DFT results

## Zn7S3Se4 in Imm2, no. 44
Stillinger-Weber (force field) results
volume: 21.5 Å³ per atom

## MnIn12 in Im-3, no. 204, under an applied pressure of 3 GPa
PBEsol results
volume: 22.7 Å³ per atom

## TiMn2Fe5 in I4/mmm, no. 139, (001) biaxial strain, ε = -1.5%
PBEsol results
remark: doubtful: it relaxed to a cell whose proportions differ from the given one's by over 8%
volume: 10.8 Å³ per atom

## In2GaP3 in P-4m2, no. 115
PET-OMAD-S+D3(BJ) (machine-learned potential) results
volume: 22.9 Å³ per atom

## La2Y3ScO9 in P3m1, no. 156
PBEsol results
volume: 13.8 Å³ per atom

## C7H8N4S in P21, no. 4, under an applied pressure of 2 GPa
PET-MAD-S 1.6+D3(BJ) (machine-learned potential) results
volume: 8.6 Å³ per atom
measured: C7H8N4S (P21) at ambient pressure: volume 10.49 Å³/atom (296 K, diffraction)

## ZnO2 in P42/mnm
PET-OMAD-S (machine-learned potential) results
volume: 10.2 Å³ per atom

## molybdenum diphosphide (MoP2) in Cmc21, no. 36, uniaxial strain ∥ [100]: -0.75%
r2SCAN results
volume: 14.7 Å³ per atom

## NbW2MoS8 in Pmm2, no. 25
r2SCAN+D3(BJ) results
volume: 18.2 Å³ per atom

## RbTaP2O8 in C2/m, no. 12, uniaxial strain ∥ [001]: +0.5%
r2SCAN results
volume: 15.9 Å³ per atom

## MgLi2SiTe4 in I-42m
SCAN results
volume: 30.2 Å³ per atom

## wolframite-type NiMoO4 in P2/c, -3% biaxial strain in the (001) plane
PBEsol results
volume: 9.9 Å³ per atom

## ScBiTe in P4/nmm, no. 129
r2SCAN results
volume: 27.4 Å³ per atom

## LuNbSe4 in C2/c, no. 15, (001) biaxial strain, ε = -0.5%
r2SCAN results
volume: 24.1 Å³ per atom

## Zr2N2Te in Immm, no. 71, (001) biaxial strain, ε = +2%
PBEsol results
volume: 19.7 Å³ per atom

## Hf2InN in R3m, no. 160
PET-OMAD-S (machine-learned potential) results
volume: 16.5 Å³ per atom

## W3Ta2TiAl2 in Pm, no. 6
HSE12s results
volume: 16.0 Å³ per atom

## C18H8B2N4O4 in P-1, at 1 GPa
HSE06+D3(BJ) results
volume: 10.5 Å³ per atom
measured: C18H8B2N4O4 (P-1) at ambient pressure: volume 11.64 Å³/atom (173 K, diffraction)

## Na2MnSnTe4 in P-4, no. 81
PET-OMat-S+D3(BJ) (machine-learned potential) results
remark: doubtful: it relaxed to a cell whose proportions differ from the given one's by over 8%
volume: 32.5 Å³ per atom

## CrRh3 in Pm-3m, -1% biaxial strain in the (001) plane
PBEsol results
volume: 12.9 Å³ per atom

## LaPd4Al3 in C2/m, no. 12, (0001) biaxial strain, ε = +1%
r2SCAN results
volume: 17.9 Å³ per atom

## La12Sn3Al in P4/mmm, no. 123
PBEsol results
volume: 30.0 Å³ per atom

## NiSbO2 in C2221, no. 20, ferromagnetically ordered
PBEsol results
volume: 13.3 Å³ per atom

## Hf6Sn2As in P-62m
PBEsol results
volume: 20.5 Å³ per atom